Calculated properties

RPBE predicts that the (110) facet of Pd-Au compound PdAu in #129 (film 8.1 angstroms in thickness) has a density of states within about 0.2 eV of the Fermi energy of 1.015 states/eV per atom.

DFT (PBE) predicts that the (010) surface of HfTiSi2 in Pmc21 (15.4 Å film) has an avg. NN distance r_NN of 2.523 Å, a distance between the top and bottom atomic planes of the slab of 14.46 Å and a shortest nearest-neighbor distance of 2.390 Å.

DFT (PBE) predicts that Ba2 Mo1 O8 Ru1 Sr2 in #38 has a V/N of 14.9 Å^3/atom.

DFT (r2SCAN) gives a neutral Ta-site vacancy in KTaO3 (potassium tantalum oxide) in #221 (40 atoms per supercell) a net magnetic moment of the simulation cell (spin only) of 5 μ_B and a maximum site-projected spin moment of 0.541 μ_B.

DFT (PBE) gives RuNi3N (ruthenium nickel nitride) in #12 a V/N of 10.8 Å^3/atom.

DFT (PBE) gives a neutral C interstitial in CoSi2 in I4/mmm (under -1.2% of biaxial strain in the (001) plane, 24-atom cell, Si-rich) a formation energy E_f of 3.41 eV.

hybrid DFT (HSE06) predicts that Pt1 Se2 Te2 Ti1 in #164 has a maximum site-projected spin moment of 0.194 μ_B.

DFT (PBE) gives ScInO3 (scandium indium oxide) in #161 a static ε_r of 17.7.

MACE-MPA-0 (machine-learned potential) predicts that A-type Y2O3 in #164 has a V/N of 13.9 Å^3/atom. In the lab, Y2O3 (Ia-3) shows a volume of 14.81 Å³/atom (diffraction).

DFT (PBEsol) predicts that the (110) rock salt HfC surface (film 6.5 angstroms in thickness) has a vacuum work function of 3.36 eV. When HfC (Fm-3m) is measured, the work function is 3.47 eV (298 K).

PET-OMAD-S (machine-learned potential) predicts that a neutral Ge-site vacancy in Ge2 Mo1 Si4 W2 in #44 (27-atom supercell, elemental reference states) has a formation energy E_f of 1.74 eV.

DFT (r2SCAN) gives hexagonal Pd2Ge in P-62m a calculated density of 10.48 g/cc, an avg. NN distance r_NN of 2.534 Å, a cell parameter a of 6.690 Å, a c-axis lattice parameter of 3.501 Å and a mean Pd–neighbor distance (10 nearest neighbors) of 2.763 Å. In experiments on it, the density is 10.69 g/cm³ (Fe2P type, X-ray density) and a = 6.67 Å (C22).

DFT (PBE) predicts that a 2D sheet of Ge2 H1 Sn2 (outermost H replaced by Cl) has an avg. NN distance r_NN of 2.486 Å, a height difference Δz between the highest and lowest atoms of 16.16 Å and a nearest-neighbor distance between a substituted site and the rest of the film of 2.351 Å.

DFT (PBEsol) predicts that a neutral Si-site vacancy in VPtSi (vanadium platinum silicide) in #216 (24 atoms per supercell) has a density of states within about 0.4 eV of the Fermi energy of 0.883 states/eV per atom, a DOS spin polarization near E_F of 37.83 %, a net magnetic moment of the simulation cell (spin only) of 3.368 μ_B and a maximum site-projected spin moment of 1.162 μ_B.

DFT (PBEsol) gives spinel ZnIn2O4 (remark: doubtful) a static ε_r of 11.1.

DFT (PBEsol) predicts that ordered InP0.75Sb0.25 in #121 has a G_H of 28.59 GPa, a modulus of elasticity (Hill average) of 73.87 GPa, a second-order elastic constant C11 of 84.50 GPa, a second-order elastic constant C12 of 46.50 GPa, a second-order elastic constant C13 of 46.68 GPa and a second-order elastic constant C33 of 83.88 GPa.

DFT (r2SCAN) predicts that Al1 As4 Ga3 In2 Sb2 in #8 has an energy of mixing ΔE_mix (reference states: In2Ga3AlAs6 and In2Ga3AlSb6, both in space group Cm) of 16.16 meV/atom.

DFT (PBE) gives VNbC2 (vanadium niobium carbide) in #187 (remark: doubtful: it includes the strain energy of another functional's geometry) an E_f of -0.11 eV per atom.

DFT (PBE) gives the (010) facet of CdHg2Zn2Te5 (cadmium mercury zinc telluride) in #8 (film 6.6 angstroms in thickness) a CBM depth below vacuum of 3.28 eV.

DFT (r2SCAN) predicts that a (100) thin film of Th-Ni compound ThNi (slab thickness of about 14 Å) has a density of states within about 0.2 eV of the Fermi energy of 0.861 states/eV per atom.

AM05 gives W2HfTiO8 (tungsten hafnium titanium oxide) in #35 a density of states within about 0.4 eV of the Fermi energy of 0.418 states/eV per atom.

DFT (PBEsol) predicts that the (001) ST12 Ge surface (H-passivated thin film, t = 10.5 Å) has an ionisation energy of 5.05 eV.

HSE03 predicts that the (010) Na2SO4-V surface (film 9.8 angstroms in thickness) has a computed min. direct gap of 5.864 eV.

GFN1-xTB (tight binding) predicts that C1 Ge3 Si4 in #156 (remark: doubtful: the cell and its end members may not have kept one structure) has an energy of mixing ΔE_mix (reference states: SiC and SiGe, both in space group P63mc) of 171.3 meV/atom.

rev-vdW-DF2 predicts that the (11-20) surface of GeSiCSn in P3m1 (3.7 Å film) has an ionisation energy of 4.61 eV.

r2SCAN+D4 gives the (10-10) hexagonal close-packed Sr surface (film 10.8 angstroms in thickness) (remark: doubtful) a density of states within about 0.2 eV of the Fermi energy of 1.338 states/eV per atom.

DFT (PBEsol) predicts that the (10-10) facet of ZnNiTe2 (zinc nickel telluride) in #164 (film 11.0 angstroms in thickness) has a vacuum work function of 4.79 eV.

PBEsol+D3 gives a neutral O vacancy (site 1 of 6) in alpha-Bi2SeO5 in Aem2 (32-atom cell, from the pure elements) (remark: doubtful: it includes the strain energy of another functional's geometry) a formation energy E_f of 1.94 eV.

DFT (PBEsol) predicts that the (11-20) facet of MgCdZn2S4 (magnesium cadmium zinc sulfide) in #156 (film 7.8 angstroms in thickness) has an ionisation energy of 6.27 eV.

MACE-MPA-0 (machine-learned potential) predicts that the Nb-Mo-Co compound Nb3MoCo8 in #115 has a V/N of 12.6 Å^3/atom.

DFT (PBE) predicts that matlockite PbFCl in P4/nmm has a V/N of 21.4 Å^3/atom. When it is measured, the volume is 20.32 Å³/atom (diffraction).

HSE06@PBE predicts that the (001) baddeleyite-type TaNO surface (film 7.7 angstroms in thickness) has a computed min. direct gap of 3.309 eV. When bulk TaNO (P21/c) is measured, the smallest direct gap is 2.67 eV (powder, optical).